Calculated properties

layered lithium iron(III) oxide
functional: r2SCAN+U
shear modulus: 79.2 GPa
Young's modulus: 198 GPa
Poisson ratio: 0.25
density: 4.30 g/cm³
hydrostatic bulk modulus: 127 GPa
universal anisotropy index: 1.3
measured: LiFeO2 (cubic, Fm-3m): density = 4.368 g/cm³ (single crystal); LiFeO2 (disordered rock salt, Fm-3m): bulk modulus = 152.8 GPa (300 K, synchrotron powder XRD)

tetragonal As2HfV2Zr [I4mm]
functional: r2SCAN
calculated band gap: 0.00 eV

RbNaNpO4 [I4mm]
functional: HSE06
calculated least direct gap: 3.64 eV

monoclinic Rb3Sb2ScTe6 [C2/m]
functional: HSE06
calculated least direct gap: 1.82 eV
calculated band gap with spin-orbit coupling: 1.57 eV
calculated least direct gap with spin-orbit coupling: 1.70 eV

Th6Mn23-type Fe23Yb6 [Fm-3m]
functional: r2SCAN
nearest neighbours (Fe–Fe): 2.46 Å
nearest neighbours (Yb–Fe): 2.90 Å

tetragonal Fe14GaSi [P4/mmm]
functional: r2SCAN
remark: elastically unstable
elastic constant (C11): 354 GPa
elastic constant (C12): 36.9 GPa
elastic constant (C13): 114 GPa
elastic constant (C33): 267 GPa
elastic constant (C44): 70.0 GPa
elastic constant (C66): -16.4 GPa

orthorhombic ScZr5 [Amm2]
functional: r2SCAN
energy of formation: 0.00 eV/atom

trigonal Cl6InKPd [P312]
functional: HSE06
calculated least direct gap: 2.78 eV

tetragonal PdSb5Ti10 [I422]
functional: r2SCAN
plasma frequency: 1.82 eV
rms Fermi velocity: 1.98 ×10⁵ m/s
resistivity times mean free path: 31.5 ×10⁻¹⁶ Ω m²
lowest plasma frequency: 1.31 eV
highest plasma frequency: 2.56 eV
resistivity times mean free path along best axis: 17.8 ×10⁻¹⁶ Ω m²

trigonal Ag4AlAu7 [P-3m1]
functional: r2SCAN
plasma frequency: 7.27 eV
rms Fermi velocity: 11.3 ×10⁵ m/s
resistivity times mean free path: 10.9 ×10⁻¹⁶ Ω m²
lowest plasma frequency: 6.34 eV
highest plasma frequency: 7.68 eV
resistivity times mean free path along best axis: 9.57 ×10⁻¹⁶ Ω m²

monoclinic MoO9Sn2Sr3 [C2/m]
functional: HSE06
calculated band gap: 1.83 eV

rhombohedral BrINaTl [R3m]
functional: r2SCAN+rVV10
electrons per atom (filled shells, Tl 6s): 1.9
band centre from the valence band top (filled shells, Tl 6s): -3.96 eV
electrons per atom (filled shells, Tl 6p): 0.9
electrons per atom (filled shells, I 5p): 5.4
band centre from the valence band top (filled shells, I 5p): -1.31 eV
electrons per atom (filled shells, Br 4p): 5.6

LaCuP2 [Fmm2]
functional: r2SCAN
unscreened plasma energy of free electrons: 3.14 eV
least unscreened plasma energy over polarisations: 0.98 eV
lowest plasmon: 15.49 eV
sunlight absorbed by an opaque piece: 57 %
daylight through a 10 nm film: 33 %
width of hyperbolic range: 0.62 eV

CaPd2Sn [Pmmn]
functional: r2SCAN
bulk modulus: 50 GPa

monoclinic Ac2CoO6Sn [C2/m]
functional: r2SCAN+U shifted to the HSE06 gap
onset of direct absorption at 1 per μm: 4.39 eV
calculated onset above band gap: 0.49 eV
onset of direct absorption at 10 per μm: 5.44 eV
direct absorption at 589 nm: 0.00 per μm
efficiency of an ideal solar cell 0.5 μm thick by direct absorption: 0.0 %

tetragonal BaGeMn [P4/nmm]
functional: r2SCAN
calculated band gap: 0.00 eV

cubic Ga3Ge [Pm-3m]
functional: r2SCAN
colour CIELAB (L*): 97
colour CIELAB (a*): 0.00
colour CIELAB (b*): 1
colour CIELAB (C*): 1

orthorhombic InLa2MnSe5 [Cmc2_1]
functional: r2SCAN+rVV10
volume: 25.1 Å³/atom

MnPtAuZn [I-4m2]
functional: r2SCAN
field gradient Vzz (Mn): 0.21 ×10²¹ V/m²
field gradient's asymmetry (Mn): 0.00
quadrupole coupling size (Mn): 1.69 MHz
highest NQR line (Mn): 0.508 MHz
field gradient Vzz (Zn): 0.23 ×10²¹ V/m²
field gradient's asymmetry (Zn): 0.00

K3Ce3SnSe8 [R-3m]
functional: r2SCAN+rVV10
site moments (Ce): 0.86 μB

triclinic C12H11IO [P-1]
functional: r2SCAN with spin–orbit coupling
valence spin splitting: 0.00 meV
valence spin splitting coefficient α: 0.00 eV Å
conduction spin splitting: 0.00 meV
conduction spin splitting coefficient α: 0.00 eV Å

Ca3AgIn3Si2 [P-62m]
functional: r2SCAN
electrons per atom (filled shells, Si 3p): 3.5
band centre from the Fermi level (filled shells, Si 3p): -2.36 eV

CsReBr4 [Pbca]
functional: r2SCAN+rVV10
energy above hull: 52 meV/atom
cohesive energy: 3.45 eV/atom
density: 5.24 g/cm³
formation energy with spin-orbit coupling: -0.989 eV/atom
measured: density = 5.11 g/cm³ (single crystal, X-ray density, X-ray diffraction); CsReBr4 (phase not stated): formation enthalpy = -1.011 eV/atom (from heat of oxidation in aqueous bromate, solution calorimetry)

cubic Cu3NiSe4 [P-43m]
functional: r2SCAN
field gradient Vzz (Cu): 0.82 ×10²¹ V/m²
field gradient's asymmetry (Cu): 0.00
quadrupole coupling size (Cu): 4.36 MHz
highest NQR line (Cu): 2.18 MHz
field gradient Vzz (Se): 3.11 ×10²¹ V/m²
field gradient's asymmetry (Se): 0.39

hexagonal Au2BaZn3 [P6/mmm]
functional: r2SCAN
mean Bader charge (Ba): 1.22 e
mean Bader charge (Au): -0.86 e
mean Bader charge (Zn): 0.17 e

rhombohedral AcKTe2 [R-3m]
functional: r2SCAN+rVV10
mean electron mass: 0.49 m_e

tetragonal AuLaTe [P4/nmm]
functional: r2SCAN+rVV10
wavelength (dip in reflectance): 410 nm
reflectance (dip in reflectance): 35 %

orthorhombic B2CoY [Pnma]
functional: r2SCAN
electron mass (along a): 1.6 m_e
electron mass (along c): 2.1 m_e
electron mass (along b): 8.6 m_e

monoclinic F6MgSn2 [P2_1/c]
functional: HSE06
calculated least direct gap: 5.34 eV
calculated band gap with spin-orbit coupling: 5.18 eV
calculated least direct gap with spin-orbit coupling: 5.29 eV

delafossite-type copper tantalum nitride
functional: r2SCAN
electrons per atom (filled shells, Cu 3d): 9.6
band centre from the valence band top (filled shells, Cu 3d): -1.89 eV
electrons per atom (filled shells, Ta 5d): 2.6
band centre from the valence band top (filled shells, Ta 5d): -4.76 eV
electrons per atom (filled shells, N 2p): 4.3
band centre from the valence band top (filled shells, N 2p): -4.12 eV

Sn2TeSe3 [Pmn21]
functional: r2SCAN+rVV10
plasma frequency: 0.29 eV
rms Fermi velocity: 2.18 ×10⁵ m/s
lowest plasma frequency: 0.22 eV
highest plasma frequency: 0.38 eV
resistivity times mean free path along best axis: 841 ×10⁻¹⁶ Ω m²

tetragonal ordered MgGa3.75Al0.25 [P4/mmm]
functional: r2SCAN
width of hyperbolic range: 0.00 eV
mean interband ε2 from 800 to 2500 nm: 102